PBEsol run on cesium hafnium iodide (Cs2HfI6) in No. 225 finished: K0 = 11 GPa
SevenNet-l3i5 (machine-learned potential) run on sodium lanthanum titanium oxide (NaLaTiO4) in No. 107 finished: K0 = 135 GPa
PBEsol run on WNbCN in No. 123 finished: K0 = 357 GPa
PBEsol run on Ti3C2Si in No. 194 finished: K0 = 197 GPa [measured: bulk modulus 187 GPa (polycrystal)]
PET-OMat-S (machine-learned potential) run on Al-Mo-Co compound AlMoCo4 in No. 216 finished: K0 = 207 GPa
revPBE+D3(BJ) run on wurtzite CdO in No. 186 finished: K0 = 92 GPa [measured: CdO (Fm-3m): bulk modulus 140 GPa]
PET-OMat-S (machine-learned potential) run on lead gallium vanadium oxide (Pb2GaVO6) in No. 123 finished: K0 = 152 GPa
PET-OMAD-S (machine-learned potential) run on ordered AlSb0.25P0.75 in No. 215 finished: K0 = 72 GPa
PET-MAD-S 1.6 (machine-learned potential) run on zinc-blende Si0.5Ge0.5 finished: K0 = 78 GPa
MACE-MPA-0 (machine-learned potential) run on Ti-Nb-Ru compound TiNbRu2 in No. 123 finished: K0 = 205 GPa
MACE-MPA-0 (machine-learned potential) run on GeHf2N4 in No. 6 finished: K0 = 92 GPa
PBEsol run on Fe-Pt-Au compound Fe6PtAu in No. 123 finished: K0 = 193 GPa
PET-OMat-S (machine-learned potential) run on SnC in R-3m finished: K0 = 97 GPa
r2SCAN run on CoFe in Pm-3m finished: K0 = 198 GPa [measured: bulk modulus 188 GPa (300 K)]
PET-OMat-S (machine-learned potential) run on SrMnNO2 in P4/mmm finished: K0 = 101 GPa
PET-OMat-S+D3(BJ) (machine-learned potential) run on InSc5GaN7 in Cm finished: K0 = 200 GPa